Task: estimate the PET-MAD-S 1.6 (machine-learned potential) result for Ti6RuAlC4 [P-6m2] (remark: without LO-TO splitting).
Answer: highest zone-center phonon 649 cm-1

Task: estimate the DFT-PBEsol result for YAgO2 [C2/m] (remark: doubtful: it relaxed to a cell whose proportions differ from the given one's by over 8%).
Answer: formation energy -2.31 eV/atom

Q: What does hybrid DFT (HSE06) give for Zn6SSe2Te3 [P3m1]?
A: The calculated band gap is 1.44 eV.

Task: estimate the DFT (r2SCAN) result for MgGePN [I212121].
Answer: longitudinal speed of sound in a polycrystal 6.640 km/s, transverse speed of sound in a polycrystal 3.693 km/s and elastic Debye temperature 484.9 K

Task: estimate the DFT-PBEsol result for Ta2V2CN3 [P3m1].
Answer: lowest optical phonon at the zone centre (negative if imaginary) 116.0 cm⁻¹, resistivity from phonons at 300 K (in the basal plane) 18.16 μΩ cm, resistivity from phonons at 300 K (along c) 170.3 μΩ cm, electron-phonon coupling constant λ 0.264 and electrons' mean free path at 300 K 6.160 nm

Task: estimate the hybrid DFT (HSE06) result for double perovskite Cs2AgInF6 [Fm-3m].
Answer: density 5.218 g/cm³, mean distance to the nearest neighbour 2.361 Å, lattice constant a 9.153 Å and mean distance from the Ag site to its 6 nearest neighbours 2.486 Å

Task: estimate the WC result for magnesium tetraphosphide (MgP4) [P21/c].
Answer: calculated band gap 0.44 eV

Task: estimate the DFT-PBEsol result for RbC2N2Br [C2/m] (-0.75% biaxial strain in the (001) plane).
Answer: calculated band gap 5.33 eV

Q: What does hybrid DFT (HSE06) give for La2Sr2S3OCl2 [Pm]?
A: The volume is 37.1 Å³/atom.

Q: What does DFT (r2SCAN) give for TaNi6Cu [P-6m2]?
A: The resistivity from phonons at 300 K (in the basal plane) is 25.41 μΩ cm, the resistivity from phonons at 300 K (along c) is 27.26 μΩ cm, the electron-phonon coupling constant λ is 0.119 and the electrons' mean free path at 300 K is 10.22 nm.

Task: estimate the SevenNet-0 (machine-learned potential) result for magnesium fluorotitanate (MgTiF6) [C2/m].
Answer: volume 14.7 Å³/atom

Q: What does PET-OMAD-S (machine-learned potential) give for Zr2InSn [P4/mmm]?
A: The elastic constant C44 is 64.78 GPa, the Poisson's ratio (Hill average) is 0.340, the longitudinal speed of sound in a polycrystal is 4.321 km/s, the transverse speed of sound in a polycrystal is 2.128 km/s and the elastic Debye temperature is 256.9 K.

Task: estimate the DFT-PBEsol result for RhCu [Amm2].
Answer: lowest optical phonon at the zone centre (negative if imaginary) 111.5 cm⁻¹, electron-phonon coupling constant λ 0.285 and electrons' mean free path at 300 K 3.767 nm

Q: What does DFT-PBEsol give for MgCdGe2As4 [I-4]?
A: The shear modulus (Hill average) is 26.68 GPa, the Young's modulus (Hill average) is 69.50 GPa, the elastic constant C11 is 86.27 GPa, the elastic constant C12 is 46.23 GPa and the elastic constant C13 is 47.50 GPa.

Q: What does HISS+SOC give for K2YBiS4 [P2/m] (+2.25% uniaxial strain along [100])?
A: The calculated smallest direct gap is 2.614 eV, the energy relative to the unstrained cell is 3.280 meV/atom and the uniaxial stress, positive in tension is 1.784 GPa.

Task: estimate the DFT (LDA) result for BaPtZn2Si [I4mm].
Answer: calculated band gap 0.00 eV

As measured, Al2Ru (Fddd) has a band gap of 0.3 eV (polycrystal, 95% dense, Arrhenius fit of resistivity above 500 K).
Q: What does r2SCAN+D3(BJ)-ATM+SOC give for Al2Ru [Pmmm]?
A: The calculated band gap is 0.00 eV.

Task: estimate the DFT (r2SCAN) result for trisilver phosphate (Ag3PO4) [P-3m1] (-0.5% uniaxial strain along [11-20]) (remark: without LO-TO splitting).
Answer: highest zone-center phonon 1002 cm-1

Task: estimate the MACE-MPA-0 (machine-learned potential) result for AgSbSe2S [Cmc21] (remark: doubtful: the cell and its end members may not have kept one structure).
Answer: energy of mixing from AgSbSe3 and AgSbS3 in the Cmcm structure 19.05 meV/atom

As measured, AgInTe2 (I-42d) has a smallest direct gap of 1.12 eV (300 K, absorption).
Task: estimate the DFT-PBEsol result for silver indium ditelluride (AgInTe2) [I-42d] (remark: doubtful: the gap is so narrow that the bands may be crossed or inverted).
Answer: calculated smallest direct gap 0.078 eV

Task: estimate the DFT-PBEsol result for La2CrMoO8 [C2] (+3% uniaxial strain along [001]) (remark: without LO-TO splitting).
Answer: highest zone-center phonon 835 cm-1

Task: estimate the hybrid DFT (HSE06) result for Cd4MnSe2Te3 [Imm2] (remark: not the ground state).
Answer: density 5.395 g/cm³, mean distance to the nearest neighbour 2.734 Å, lattice constant a 4.507 Å, lattice constant b 4.508 Å, lattice constant c 31.67 Å and mean distance from the Mn site to its 4 nearest neighbours 2.760 Å

Task: estimate the DFT-PBEsol result for K2TeBr4I2 [I4/m] (+3% biaxial strain in the (001) plane, other dimensions held).
Answer: static dielectric constant 10.9

Task: estimate the DFT (r2SCAN) result for Ni2Ga2Al [P-3m1] (-1% biaxial strain in the (0001) plane).
Answer: strain normal to the (0001) plane 0.407 %